Calculated properties

Crystal & Space group & Case & Method & Remark & Result & expt. \\
\hline
InNbO$_4$ (indium niobate) & P2/c & substitutional Pt on the In site, 1 in every 8 substituted & PBEsol & - & net spin magnetization integrated over the cell 1 Bohr magnetons; largest single-site spin moment (m$_{max}$) 0.452 Bohr magnetons & - \\
Hf$_5$S$_8$Se$_2$ & P3m1 & neutral S vacancy (site 2 of 8), 45-atom supercell, elemental reference states & rVV10 & - & E$_{form}$ 4.09 eV & - \\
Au$_5$SiSb & P4/mmm & - & LAK & doubtful & average DOS within approximately ±0.4 eV of the Fermi level 0.274 states/eV per atom & - \\
MgGe2I6 & P-1 & neutral Mg vacancy, 36-atom cell & rVV10 & - & computed largest spacing between adjacent energy levels near the Fermi level 2.160 eV; computed highest occupied to lowest unoccupied eigenvalue gap 0.000 eV & - \\
Y$_2$GeO$_5$ (yttrium oxyorthogermanate) & C2/c & - & r2SCAN & - & a 14.88 angstrom; cell parameter along the b axis 6.838 angstrom; c-axis lattice parameter 10.47 angstrom; interaxial angle β in the conventional cell 121.9 ° & b = 6.829 Å (300 K, powder XRD, on the paper's own axes) \\
AgCu & R$\bar{3}$m & substitutional Ir on the Cu site, 1 in every 16 substituted & BEEF-vdW & - & average DOS within approximately ±0.4 eV of the Fermi level 0.299 states/eV per atom & - \\
Cd2ZnSe3 & - & (110) film, about 8 Å thick ({21-30} on the underlying hexagonal axes), with S for the outermost Se & HSE12 & - & computed energy gap 3.04 eV & - \\
Ba$_4$SrAu$_5$ & P4/mmm & (1 1 0) slab, film 8.3 angstroms in thickness & HSE06 & doubtful: it includes the strain energy of another functional's geometry & specific surface energy 0.46 J m⁻² & - \\
V$_4$Co$_3$Os & Im$\bar{3}$m & - & HSE06 & doubtful: it includes the strain energy of another functional's geometry & E$_{mix}$ (ref. VCo and VOs, both Pm$\bar{3}$m) -44.86 meV/atom & - \\
Ti$_5$Si$_3$ (pentatitanium trisilicide) & P6$_3$/mcm & substitutional Pb on the Ti site (8-fold site), 1 in every 30 substituted & PBEsol & - & average DOS within approximately ±0.4 eV of the Fermi level 0.739 states/eV per atom & - \\
Ti$_{12}$InSn$_3$ & Pmmm & neutral Ti vacancy (site 4 of 5), supercell of 32 atoms & LDA & - & average DOS within approximately ±0.4 eV of the Fermi level 1.509 states/eV per atom & - \\
Cs$_2$GeF$_6$ (cesium hexafluorogermanate) & Fm$\bar{3}$m & - & r2SCAN & - & computed largest spacing between adjacent energy levels near the Fermi level 7.268 eV; computed highest occupied to lowest unoccupied eigenvalue gap 7.268 eV & - \\